## AlB2-type hafnium diboride
PBE+D3 results
mean atomic volume: 10 Å³/atom
lab value: volume = 9.90 Å³/atom (diffraction)

## Tl3AsSe3 (thallium arsenic selenide) [R3m]
revPBE results
remark: it relaxed far from the starting structure
mean atomic volume: 37 Å³/atom
lab value: volume = 28.50 Å³/atom (diffraction)

## Sm2O3 (samarium oxide) [C2/m]
B3LYP results
mean atomic volume: 15 Å³/atom
lab value: volume = 14.97 Å³/atom (diffraction)

## periclase (magnesium oxide)
r²SCANh results
mean atomic volume: 9 Å³/atom
lab value: volume = 9.35 Å³/atom (300 K, diffraction)

## RbBO2 (rubidium metaborate) [R-3c]
optB88-vdW results
mean atomic volume: 16 Å³/atom
lab value: volume = 16.12 Å³/atom (293 K, diffraction)

## AgBiP2Se6 [R-3]
DFT (PBE) results
mean atomic volume: 30 Å³/atom
lab value: volume = 25.30 Å³/atom (293 K, diffraction)

## SbSBr [Pnma]
revPBE+D3 results
mean atomic volume: 25 Å³/atom
lab value: volume = 26.01 Å³/atom (diffraction)

## BaSnS2 [P2_1/c]
DFT (r2SCAN) results
mean atomic volume: 30 Å³/atom
lab value: volume = 28.57 Å³/atom (diffraction)

## CdI2-type cobalt(II) bromide
RPBE results
mean atomic volume: 33 Å³/atom

## eta-TiNi3 [P6_3/mmc]
HSE06+D3 results
mean atomic volume: 11 Å³/atom
lab value: volume = 11.67 Å³/atom (diffraction)

## gamma-lithium aluminate
revPBE+D3 results
mean atomic volume: 10 Å³/atom
lab value: volume = 10.52 Å³/atom (diffraction)

## Na2Ti6O13 (sodium hexatitanate) [C2/m]
HSEsol results
mean atomic volume: 12 Å³/atom
lab value: volume = 12.20 Å³/atom (diffraction)

## CaFe4Sb12 [Im-3]
HSE06+D3 results
mean atomic volume: 22 Å³/atom

## orthorhombic zinc germanium nitride
RPBE results
mean atomic volume: 12 Å³/atom
lab value: volume = 11.40 Å³/atom (diffraction)

## EuGa2Se4 [Fddd]
DFT-LDA results
mean atomic volume: 24 Å³/atom
lab value: volume = 26.18 Å³/atom (diffraction)

## Ca2CuO3 (dicalcium cuprate) [Immm]
RPBE results
mean atomic volume: 13 Å³/atom
lab value: volume = 12.56 Å³/atom (diffraction)